Sb [#123] was studied in DFT-PBEsol, where its mean atomic volume equals 28.7 Å3/atom. Experimentally, Sb (R-3m) has a volume of 30.14 Å³/atom (diffraction).